Simulation summary

## Ba3ZnO4 in R-3c
HSE06 hybrid DFT results
calculated least direct gap: 3.54 eV
calculated band gap with spin-orbit coupling: 3.45 eV

## Ir3Si in I4/mcm, (103) slab
r2SCAN meta-GGA results
surface energy: 2.75 J/m²

## CdZn3Ge4N8 in P1
r2SCAN+rVV10 results
density: 6.31 g/cm³
energy above competing phases: 16 meV/atom
cohesive energy: 4.13 eV/atom

## CaHgO2 in R-3m
r2SCAN+rVV10 results
magnetic moment: 0.00 μB per atom

## Cs2Zn3SnP4 in Ibam
HSE06 hybrid DFT results
calculated least direct gap: 1.03 eV
calculated band gap with spin-orbit coupling: 0.92 eV

## BiPdS in P2_13, (201) slab
RPBE results
surface energy: 0.43 J/m²

## MgZn3Se4 in I-42m
r2SCAN meta-GGA results
magnetic moment: 0.00 μB per atom

## TaMn3 in Fm-3m, elements: metals
r2SCAN meta-GGA results
energy of the cheapest swap of two unlike atoms: 0.02 eV

## CuGePTe in R3m
r2SCAN+rVV10 results
magnetic moment: 0.00 μB per atom

## RbSmGeSe4 in P212121, (001) surface
r2SCAN+rVV10 results
remark: 4f levels left out
semilocal electron affinity: 1.93 eV
semilocal ionisation energy: 3.87 eV

## Pd3Cd in I4/mmm, (112) slab
r2SCAN meta-GGA results
surface energy: 1.29 J/m²

## ε-silver vanadium oxide
DD-RSH-CAM with spin-orbit coupling results
calculated band gap: 2.65 eV
expt.: Ag2V4O11 (C2/m): band gap 2.0 eV (nanostructure, diffuse reflectance)